At the HSE03 level, Pd2PtAl (P4/mmm) shows a density of states within about 0.2 eV of the Fermi level of 0.356 states/eV per atom and a mean Fermi velocity of 7.853 10⁵ m/s.

According to r2SCAN, Au2Al2SeS3 (Cm) has a lowest optical phonon at the zone centre (negative if imaginary) of 54.39 cm⁻¹.

At the HISS level, SrPd2Al3 (P6/mmm) shows a density of states within about 0.2 eV of the Fermi level of 0.478 states/eV per atom.

At the PET-OMAD-S (machine-learned potential) level, YRuIr (Imma) (+1.5% biaxial strain in the (001) plane) shows a lowest optical phonon at the zone centre (negative if imaginary) of 50.26 cm⁻¹.

According to LDA, SnGeSi4 (P3m1) has a volume of 22.2 Å³/atom.

According to MACE-MPA-0 (machine-learned potential), Cd2Si2PSb3 (C2) has an elastic Debye temperature of 192.3 K.

At the LDA level, MgB2GeO6 (R-3) (+3% biaxial strain parallel to (11-20)) shows a theoretical band gap of 4.24 eV.

According to PBEsol on HSE06 bands + SOC, half-Heusler HfIrSb (F-43m) has an electron mobility at 300 K (mean over directions) of 428.6 cm²/(V s) and a hole mobility at 300 K (mean over directions) of 199.1 cm²/(V s).

At the SOGGA level, SnGe4C (I-4m2) shows a volume of 20.2 Å³/atom.

According to HSE06, Sn2SiGe3 (P3m1) has a bulk modulus of 63 GPa.

According to DSH+SOC, half-Heusler TiPtGe (F-43m) (-1.5% biaxial strain parallel to (110)) has a theoretical smallest direct gap of 2.296 eV.

According to HSE06+D3(BJ), ScSb3STe5 (Pm) has a volume of 28.6 Å³/atom.

According to r2SCAN, CSi2Ge2 (Cm) has a formation energy of 0.27 eV/atom.

At the r2SCAN level, HfTiPt2W2 (Imm2) shows a formation energy of -0.34 eV/atom.

At the TASK level, ordered Sc0.4Al0.6N (Imm2) shows an electron effective mass of 0.85 m_e.

At the MS2 level, TiSi (titanium monosilicide) (P4/mmm) shows a mean Fermi velocity of 5.165 10⁵ m/s.

At the PBEsol level, ordered Ge0.125Si0.875 (P-43m) (+1.2% [111] uniaxial strain) shows a theoretical band gap of 0.24 eV.

At the LDA level, rhombohedral tetraaluminium tricarbide (under +3.6% shear between [0001] and [11-20]) shows a theoretical band gap of 1.31 eV. In experiments on unstrained Al4C3 (R-3m), the band gap is 2.0 eV (approximate value).

According to HSE06, Sn3S3Se2Te (P3m1) has a density of states within about 0.2 eV of the Fermi level of 0.129 states/eV per atom.

At the r2SCAN level, SnSc4Te7 (P-3m1) shows an electron effective mass of 0.73 m_e.

At the PBEsol level, Sc2InAl2N5 (R-3m) (-2.4% biaxial strain parallel to (0001)) shows a lowest optical phonon at the zone centre (negative if imaginary) of 103.2 cm⁻¹, a mean lattice thermal conductivity at 300 K of 17.62 W/(m K), a lattice thermal conductivity across the c axis at 300 K of 21.95 W/(m K), a lattice thermal conductivity along the c axis at 300 K of 8.963 W/(m K) and a mean lattice thermal conductivity at 300 K with a single isotope of each element of 17.64 W/(m K).

According to PBEsol, Mg2Zn3STe4 (R3m) (remark: without LO-TO splitting) has a highest zone-center phonon of 356 cm-1.

According to HISS, Ga3BiSeTe5 (Cm) (on the lattice of BiSb3SeTe5) has a theoretical smallest direct gap of 0.554 eV.

At the r²SCAN+D3(BJ) level, Hf3SiO8 (I-42m) shows a mean electronic relative permittivity of 4.353, a long-wavelength refractive index (mean over directions) of 2.086 and a birefringence (extraordinary less ordinary index) of -0.061.

According to PET-OMAD-S (machine-learned potential), Sb3S2 (R-3m) has a volume of 24.8 Å³/atom.

At the PET-OMAD-S+D3(BJ) (machine-learned potential) level, CsYHgBr6 (P312) (remark: doubtful: it relaxed to a cell whose proportions differ from the given one's by over 8%) shows a shear modulus (Hill average) of 3.39 GPa, a Young's modulus (Hill average) of 9.45 GPa, an elastic constant C11 of 31.47 GPa, an elastic constant C12 of 18.95 GPa, an elastic constant C13 of 10.65 GPa and an elastic constant C33 of 12.69 GPa.

At the optB86b-vdW level, BaRu2GeAs (I4mm) shows a density of states within about 0.2 eV of the Fermi level of 0.462 states/eV per atom.

According to r²SCANh, rock-salt SrTe (Fm-3m) has a theoretical band gap of 2.63 eV. Measurements on it find a smallest direct gap of 3.6 eV (optical spectroscopy).

At the SCAN level, Ta2Rh (I4/mcm) shows a density of states within about 0.2 eV of the Fermi level of 0.762 states/eV per atom.

According to PBEsol, ScIr2Ga2 (I4/mmm) (lattice fixed to that of LaIr2Ga2) has a lowest optical phonon at the zone centre (negative if imaginary) of -72.83 cm⁻¹.

According to MACE-MPA-0 (machine-learned potential), BaNiGa (P6_3/mmc) has a volume of 26.0 Å³/atom.

At the r²SCAN+D3(BJ) level, MgAcGeBr (R-3m) (remark: without LO-TO splitting) shows a highest zone-center phonon of 281 cm-1.